Q: What does DFT (LDA) give for AlInN$_2$Ti$_4$ (P$\bar{6}$m2, No. 187)?
A: The volume is 13.1 Å³/atom.

Task: estimate the DFT-PBE result for rock-salt AgF ((001) biaxial strain, ε = +2.25%).
Answer: volume 16.0 Å³/atom
In experiments on unstrained AgF (Fm-3m), the volume is 14.89 Å³/atom (diffraction).

Q: What does PET-OMat-S (machine-learned potential) give for AgCo$_2$Pd (P2/m, No. 10) (uniaxial [001] strain of +1%)?
A: The volume is 13.9 Å³/atom.

Task: estimate the r²SCAN+D3(BJ)-ATM result for SSeV$_2$ (P$\bar{6}$m2, No. 187).
Answer: volume 14.2 Å³/atom

Task: estimate the PET-OMat-S (machine-learned potential) result for INa$_3$S (R3m, No. 160).
Answer: volume 30.2 Å³/atom

Task: estimate the DFT-PBE result for Mo$_3$Nb (Pm$\bar{3}$m, No. 221).
Answer: volume 16.7 Å³/atom

Task: estimate the DFT-PBE result for Al$_2$BIn$_3$N$_6$ (Cm, No. 8).
Answer: volume 12.3 Å³/atom

Q: What does DFT (LDA) give for AgGaS$_2$ (P$\bar{6}$m2, No. 187)?
A: The volume is 21.4 Å³/atom.
As measured, AgGaS2 (I-42d) has a volume of 21.30 Å³/atom (diffraction).

Q: What does rev-vdW-DF2 give for B$_2$P$_3$Sc (Cmcm, No. 63)?
A: The volume is 15.0 Å³/atom.

Task: estimate the GFN1-xTB (tight binding) result for ZrTi4N5 (Immm).
Answer: volume 9.3 Å³/atom

Task: estimate the r²SCAN+D3(BJ) result for Mo3ReS4Se4 (Pm) (-2.4% biaxial strain in the (001) plane).
Answer: volume 18.4 Å³/atom

Q: What does PET-OMAD-S (machine-learned potential) give for Br$_3$CsTl (Pm$\bar{3}$m, No. 221) (uniaxial [110] strain of -1.5%)?
A: The volume is 37.3 Å³/atom.

Q: What does MACE-MPA-0+D3(BJ) (machine-learned potential) give for As$_2$GaIn$_5$P$_4$ (P1, No. 1)?
A: The volume is 25.7 Å³/atom.

Q: What does DFT-PBE give for BaO$_6$PbSn$_2$ (I$\bar{4}$2m, No. 121) ((001) biaxial strain, ε = +1.5%)?
A: The volume is 14.6 Å³/atom.

Task: estimate the MACE-MPA-0 (machine-learned potential) result for Al$_3$O$_6$Sc (R3, No. 146).
Answer: volume 9.4 Å³/atom

Task: estimate the SevenNet-0 (machine-learned potential) result for AlGaTa$_2$ (Pmmm, No. 47) ((001) biaxial strain, ε = -2.25%) (remark: doubtful: it relaxed to a cell whose proportions differ from the given one's by over 8%).
Answer: volume 16.5 Å³/atom

Q: What does MACE-MPA-0 (machine-learned potential) give for Bi2MnAlO6 (R3)?
A: The volume is 12.4 Å³/atom.

Q: What does DFT-PBEsol give for AlInSb$_2$ (R3m, No. 160)?
A: The volume is 31.9 Å³/atom.

Q: What does PBE+U give for Cd$_2$Fe$_2$O$_5$ (Cc, No. 9)?
A: The volume is 12.8 Å³/atom.

Task: estimate the PBE+D3(BJ) result for Cd$_2$O$_4$SnZn (Pmm2, No. 25).
Answer: volume 15.6 Å³/atom

Q: What does PET-OMat-S (machine-learned potential) give for VNb3N4 (R-3m) (at 10 GPa)?
A: The volume is 10.1 Å³/atom.

Q: What does PBE+D3(BJ) give for Janus SnSSe (P3m1)?
A: The volume is 24.0 Å³/atom.

Q: What does PET-OMat-S (machine-learned potential) give for Hf$_3$NbO$_8$ (Amm2, No. 38)?
A: The volume is 11.2 Å³/atom.

Q: What does PBE+D3(BJ) give for Al$_4$Se$_3$Te$_3$ (P2/m, No. 10)?
A: The volume is 23.7 Å³/atom.